Simulation summary

[r2SCAN] GaMnY3S7 in P6_3, evaluated at temperature T = 600 K: a-axis phonon thermal conductivity κph = 0.92 W/(m·K), lattice thermal conductivity along the b axis = 0.92 W/(m·K), lattice thermal conductivity along the c axis = 1.4 W/(m·K)
[r2SCAN] Ga2BaO4 in Cc, evaluated at temperature T = 600 K: a-axis phonon thermal conductivity κph = 1.4 W/(m·K), lattice thermal conductivity along the b axis = 1.1 W/(m·K), lattice thermal conductivity along the c axis = 1.7 W/(m·K)
[r2SCAN] ZnSeO3 in Pbca, evaluated at temperature T = 300 K: a-axis phonon thermal conductivity κph = 3.2 W/(m·K), lattice thermal conductivity along the b axis = 2.3 W/(m·K), lattice thermal conductivity along the c axis = 1.9 W/(m·K)
[r2SCAN] Rb2GeSi3O9 in P63/m, at 600 K: lattice contribution to the thermal conductivity = 2.5 W/(m·K), lattice thermal conductivity κ_pure of isotopically pure material = 2.5 W/(m·K), κ_lat (grain size 100 nm) = 2.2 W/(m·K), lattice thermal diffusivity (D_lat) = 0.89 mm²/s, isochoric heat capacity per unit volume = 2.76 MJ/(m³ K), heat-capacity-weighted mean anharmonic linewidth relative to frequency (%) = 3.6
[r2SCAN+rVV10] GaBiSr2S5 in Cmc2_1, evaluated at temperature T = 300 K: a-axis phonon thermal conductivity κph = 2.9 W/(m·K), lattice thermal conductivity along the b axis = 1.1 W/(m·K), lattice thermal conductivity along the c axis = 1.2 W/(m·K)
[r2SCAN] Ca2N2F in C2/c, evaluated at temperature T = 600 K (remark: metallic, and in good metals electrons carry most of the heat; the lattice part leaves out scattering by electrons, so may be too high): a-axis phonon thermal conductivity κph = 3.1 W/(m·K), lattice thermal conductivity along the b axis = 3.6 W/(m·K), lattice thermal conductivity along the c axis = 4.5 W/(m·K)
[r2SCAN] wurtz-stannite CdAg2GeS4, evaluated at temperature T = 300 K: lattice contribution to the thermal conductivity = 0.74 W/(m·K), lattice thermal conductivity κ_pure of isotopically pure material = 0.75 W/(m·K), κ_lat (grain size 100 nm) = 0.55 W/(m·K), lattice thermal diffusivity (D_lat) = 0.45 mm²/s, isochoric heat capacity per unit volume = 1.66 MJ/(m³ K), heat-capacity-weighted mean anharmonic linewidth relative to frequency (%) = 4.6
[r2SCAN] CaO2 in Immm, at 300 K: a-axis phonon thermal conductivity κph = 11 W/(m·K), lattice thermal conductivity along the b axis = 9.4 W/(m·K), lattice thermal conductivity along the c axis = 15 W/(m·K)
[r2SCAN+rVV10] Ca5SrTe6 in C2/m, evaluated at temperature T = 600 K: lattice contribution to the thermal conductivity = 3.3 W/(m·K), lattice thermal conductivity κ_pure of isotopically pure material = 3.3 W/(m·K), κ_lat (grain size 100 nm) = 2.3 W/(m·K), lattice thermal diffusivity (D_lat) = 2.6 mm²/s, isochoric heat capacity per unit volume = 1.25 MJ/(m³ K), heat-capacity-weighted mean anharmonic linewidth relative to frequency (%) = 3.3
[r2SCAN] half-Heusler ZrIrAs in F-43m, at 300 K: lattice contribution to the thermal conductivity = 12 W/(m·K), lattice thermal conductivity κ_pure of isotopically pure material = 13 W/(m·K), κ_lat (grain size 100 nm) = 7.2 W/(m·K), lattice thermal diffusivity (D_lat) = 6.1 mm²/s, isochoric heat capacity per unit volume = 2.04 MJ/(m³ K), heat-capacity-weighted mean anharmonic linewidth relative to frequency (%) = 0.57
[r2SCAN+rVV10] InGeTe3 in R-3, evaluated at temperature T = 300 K: a-axis phonon thermal conductivity κph = 2.2 W/(m·K), lattice thermal conductivity along the b axis = 2.2 W/(m·K), lattice thermal conductivity along the c axis = 0.70 W/(m·K) [expt.: thermal conductivity 0.75 W/(m K) (polycrystal, 95% dense, 295 K, laser flash), thermal conductivity 0.78 W/(m K) (polycrystal, 295 K, laser flash with Dulong-Petit heat capacity)]
[r2SCAN] InMnLa3S7 in P6_3, evaluated at temperature T = 600 K: a-axis phonon thermal conductivity κph = 0.70 W/(m·K), lattice thermal conductivity along the b axis = 0.70 W/(m·K), lattice thermal conductivity along the c axis = 0.98 W/(m·K)